Rb<sub>4</sub>TiPtH<sub>12</sub> [P-3m1, trigonal] / HSE06 / calculated minimum direct energy gap: 2.739 eV
BeZnSTe [Cm, monoclinic], +1.6% (001) biaxial strain, out-of-plane dimension fixed / r2SCAN / calculated minimum direct energy gap: 2.241 eV
tungstic oxide [Pm-3m, cubic] / PBE / calculated minimum direct energy gap: 1.650 eV; vs experimental value: WO3 (P21/c): smallest direct gap 3.5 eV (direct optical gap, photoelectrochemical)
MgCd<sub>2</sub>STe<sub>2</sub> [Imm2, orthorhombic], +3% (100) biaxial strain, out-of-plane dimension fixed / PBE / calculated minimum direct energy gap: 0.623 eV
Ge2SSe, sheet, -2% biaxial strain in its plane / PBEsol / calculated minimum direct energy gap: 0.915 eV
WMoTe4 [P-6m2], +2.4% shear strain between [1-100] and [0001] / HSE06@PBE / calculated minimum direct energy gap: 1.467 eV
yttrium niobate [P2/c, monoclinic] / r2SCAN / calculated minimum direct energy gap: 4.118 eV; vs experimental value: YNbO4 (monoclinic fergusonite, C2/c): band gap 4.55 eV (powder, UV-vis diffuse reflectance)
RbPbBr<sub>2</sub>I [P4/mmm, tetragonal] / HSE06 / calculated minimum direct energy gap: 2.028 eV